Simulation summary

Formula & Symmetry & Case & Functional & Remark & Result & experimental value \\
\hline
Pb$_2$GeO$_4$ & I4/mmm, No. 139 & - & GGA-PBEsol & - & n at 193 nm 2.270; optical constant k at λ = 193 nm 2.066; zero-frequency electronic refractive index (directional average) 2.671; birefringence Δn (n$_e$ − n$_o$) -0.063 & - \\
Ta$_8$BP$_3$ & P422, No. 89 & - & SCAN & - & density of electronic states g(E) within roughly 0.4 eV on either side of the Fermi level 0.497 states/eV per atom & - \\
Zr3Au & P4/mmm & - & PET-OMAD-S (machine-learned potential) & - & volume 21 Å³/atom & Zr3Au (Pm-3n): volume 20.64 Å³/atom (diffraction) \\
NbRu5CuAl5 & I-4m2 & - & r²SCAN & - & c$_{33}$ 344.6 GPa; c$_{44}$ 115.3 GPa; VRH Poisson's ratio 0.274; longitudinal sound velocity v$_l$ (polycrystalline) 6.685 km/s; polycrystalline transverse sound velocity 3.732 km/s; Debye temperature from elastic constants 517.5 K & - \\
ZrN & P-62m, No. 189 & - & MACE-MPA-0 (machine-learned potential) & - & c$_{44}$ 81.82 GPa; VRH Poisson's ratio 0.313 & ZrN (Fm-3m): Poisson's ratio 0.25 \\
α-WCl$_6$ & - & sheared by +6.75% between the [1-100] and [11-20] axes & r²SCAN+D3(BJ) & - & harmonic mean of the directional hole effective masses 2.759 m0; energy relative to the unstrained structure 2.788 meV atom⁻¹; shear component of the stress tensor 0.512 GPa & - \\
TiSiO4 & F-43m & - & r²SCAN & - & electron effective mass 3.78 m0 & - \\
LaCoAs & I4$_1$md, No. 109 & - & HSE & doubtful: a missing or small moment may come from starting with too little spin, or none & density of electronic states g(E) within roughly 0.2 eV on either side of the Fermi level 0.413 states/eV per atom & - \\
CaLa2O4 & Fd-3m & on the lattice of CaLu2O4 & r²SCAN & - & nearest-neighbor distance averaged over all atoms 2.188 Å; average La-site bond length (6 nearest neighbors) 2.312 Å & - \\
In2GaAs3 & C2/m & +2% biaxial strain in the (001) plane & GGA-PBEsol & - & density of electronic states g(E) within roughly 0.4 eV on either side of the Fermi level 0.341 states/eV per atom; energy relative to the unstrained structure 8.057 meV atom⁻¹; average in-plane stress (tensile positive) 2.901 GPa & - \\
C$_{20}$H$_{20}$F$_6$O$_4$PS$_{12}$ & P-1, No. 2 & - & optB86b-vdW & - & density of electronic states g(E) within roughly 0.4 eV on either side of the Fermi level 0.068 states/eV per atom & - \\
SbTeSe$_4$ & C2/c, No. 15 & - & MS-PBEl & - & density of electronic states g(E) within roughly 0.4 eV on either side of the Fermi level 0.358 states/eV per atom & - \\